How well do first-principles methods describe tetragonal CsPb2Cl5 (I4/mcm)?

Lattice constant c
- calculated, GGA-PBEsol: 14.76 Å
- measured: 14.767 Å (powder XRD)
- measured: 14.698 Å (223 K, diffraction)
- measured: 14.749 Å (tetragonal layered, single crystal, 300 K, single-crystal X-ray diffraction)

Volume
- calculated, GGA-PBE: 32.82 Å³/atom
- calculated, SevenNet-0+D3(BJ) (machine-learned potential): 30.52 Å³/atom
- calculated, r²SCAN+rVV10: 29.6 Å³/atom
- calculated, r²SCAN: 31.18 Å³/atom
- calculated, GGA-PBEsol: 29.56 Å³/atom
- measured: 30.19 Å³/atom (223 K, diffraction)

Band gap
- calculated, r²SCAN: 4.26 eV
- calculated, GLLB-SC: 6.17 eV
- calculated, PBE0: 5.52 eV
- calculated, HSE: 4.79 eV
- calculated, DD-RSH-CAM with spin-orbit coupling: 5.19 eV
- calculated, r²SCAN+rVV10: 4.21 eV
- calculated, GGA-PBE: 3.84 eV
- calculated, PBE+D3(BJ): 3.84 eV
- calculated, GGA-PBEsol: 3.69 eV
- measured: 4.27 eV (optical gap, from a direct Tauc plot, at an unstated temperature, by optical absorption, on a thin single-crystal plate)
- measured: 4.46 eV (optical gap, powder, diffuse reflectance onset)
- measured: 4.27 eV (optical gap, tetragonal layered, optical absorption)

Bulk modulus
- calculated, r²SCAN+rVV10: 20.7 GPa
- measured: 13.1 GPa (tetragonal layered, single crystal, 300 K, high-pressure single-crystal X-ray diffraction)

Lattice constant a
- calculated, GGA-PBEsol: 8.005 Å
- measured: 8.107 Å (223 K, diffraction)
- measured: 8.119 Å (tetragonal layered, single crystal, 300 K, single-crystal X-ray diffraction)